DFT-r2SCAN predicts that Ir3 Rh3 Ti2 (Pm) has a bare Drude plasma energy of 4.74 eV, a minimum unscreened ħω_p over polarizations of 4.60 eV, a lowest plasmon excitation energy of 10.80 eV, a solar absorptance α_s (opaque) of 37 %, a daylight transmission at 10 nm thickness of 9 % and a hyperbolic bandwidth of 0.00 eV.
DFT-r2SCAN predicts that Cd1 Mg1 S2 (Pmn21) has a stiffness matrix element C11 of 103 GPa, a stiffness matrix element C12 of 26.8 GPa, a stiffness matrix element C13 of 30.1 GPa, a stiffness matrix element C22 of 77.2 GPa, a stiffness matrix element C23 of 41.3 GPa and a stiffness matrix element C33 of 115 GPa.
r²SCAN+rVV10 predicts that K2PrBr5 (Pnma) has a VB1–VB2 splitting of 0.00 eV.
r²SCAN+rVV10 gives C7H5NO5Sr (P-1) a V/N of 9.9 Å^3/atom. In experiments on it, the volume is 10.21 Å³/atom (293 K, diffraction).
r²SCAN shifted to the HSE06 gap + spin-orbit coupling predicts that B5 F3 O7 Pb1 (Cmc21) has a long-wavelength refractive index of 1.63, an ε_inf of 2.66, an index of refraction at 589 nm of 1.65, a birefringence in the long-wavelength limit of 0.087, a 589 nm birefringence of 0.091 and an Abbe no. of 54.
DFT-r2SCAN gives Rb3TcN3 (P21/c) an electron density-of-states effective mass of 3.1 mₑ, a N_c at room temperature of 1.3e+20 cm⁻³, a gap to the next-higher conduction band of 0.00 eV, a valence-band hole effective mass of 6.1 mₑ, a hole DOS effective mass of 8.5 mₑ and a N_v at room temperature of 6.3e+20 cm⁻³.
r²SCAN+rVV10 gives C10H12N2O2 (P21) a ΔE_f of -0.16 eV atom⁻¹.
DFT-r2SCAN predicts that Nb2Ru3Pt3 (Pmmm) has a bulk modulus B_0 of 290 GPa.
DFT-r2SCAN predicts that In2 Ir1 La3 (Cmmm) has a ρλ along the worst axis of 29.2 ×10⁻¹⁶ Ω m².
r²SCAN+rVV10 gives Am1 Br6 Fr2 Li1 (Fm-3m) a saturation magnetization of 0.20 T.
r²SCAN+rVV10 predicts that Bi1 Y3 (P42/n) has an average QTAIM atomic volume of Y of 26.5 Å³ and an average QTAIM atomic volume of Bi of 43.8 Å³.
r²SCAN+U predicts that Mo1 O6 Sr2 U1 (P21/c) has a V/N of 14.4 Å^3/atom.
DFT-r2SCAN gives B4 Pd12 Y1 (Im-3) a dip position in the reflection spectrum of 440 nm and a dip reflectivity R_dip of 36 %.
DFT-r2SCAN predicts that F6 Sr1 Tc1 (R-3) has a V/N of 12.9 Å^3/atom.
DFT-r2SCAN gives YRu4B4 (I41/acd) an Y 4d partial density of states at the Fermi level per eV per Y atom of 0.55, a Ru 4d partial density of states at the Fermi level per eV per Ru atom of 1.26 and a B 2p partial density of states at the Fermi level per eV per B atom of 0.22.
r²SCAN+U gives Li2 Mn1 Ni1 O8 Ti2 (C2/m) a ΔE_f of -2.51 eV atom⁻¹.
DFT-r2SCAN gives Au1 Ca3 Sn3 (C2/m) an average QTAIM atomic volume of Ca of 15.5 Å³, an average QTAIM atomic volume of Au of 31.4 Å³ and an average QTAIM atomic volume of Sn of 38.4 Å³.
DFT-r2SCAN gives Ag2 Sr1 Zn2 (I4/mmm) a 4d-projected electron count per Ag site in the occupied bands of 9.9, a DOS-weighted average of E − E_F over occupied Ag 4d states of -5.05 eV, a 3d-projected electron count per Zn site in the occupied bands of 10 and a DOS-weighted average of E − E_F over occupied Zn 3d states of -7.47 eV.
r²SCAN+rVV10 gives C15H12BrNO2S (P-1) an abs(C_Q) for S of 26.9 MHz, a S NQR frequency ν_NQR (highest line) of 14.4 MHz, a Br-site V_zz of 72.2 ×10²¹ V/m², an asymmetry parameter η of the Br EFG tensor of 0.11, an abs(C_Q) for Br of 539 MHz and a Br NQR frequency ν_NQR (highest line) of 270 MHz.
DFT-r2SCAN predicts that In2 Mg1 Rh2 (Imma) (remark: metallic, and in good metals electrons carry most of the heat) has a B/G ratio of 1.81, a longitudinal acoustic velocity of 4.64 km/s, a speed of sound (transverse waves) of 2.62 km/s, an average sound velocity of 2.91 km/s, a characteristic Debye temperature Θ of 326 K and a minimum phonon thermal conductivity of 0.78 W/m-K.
r²SCAN+rVV10 gives Ca3AgSn3Bi2 (P-62m) a Ca-site V_zz of 0.34 ×10²¹ V/m², an asymmetry parameter η of the Ca EFG tensor of 0.89, an abs(C_Q) for Ca of 0.334 MHz, a Ca NQR frequency ν_NQR (highest line) of 0.065 MHz, an Ag-site V_zz of -3.74 ×10²¹ V/m² and an asymmetry parameter η of the Ag EFG tensor of 0.00.
DFT-r2SCAN gives Bi1 F1 O2 Sr1 (P21/m) a mean atoms-in-molecules (AIM) charge on Sr of 1.67 e, a mean atoms-in-molecules (AIM) charge on Bi of 1.80 e, a mean atoms-in-molecules (AIM) charge on O of -1.30 e and a mean atoms-in-molecules (AIM) charge on F of -0.88 e.
DFT-r2SCAN predicts that Ir1 Pd3 Y4 (P4/mmm) has a reflectivity at 450 nm of 35 %, a reflectivity at 550 nm of 47 %, a reflectivity at 633 nm of 57 % and a reflectivity at 650 nm of 59 %.
r²SCAN+U gives MnB4O7 (Cmcm) a ΔE_f of -2.57 eV atom⁻¹.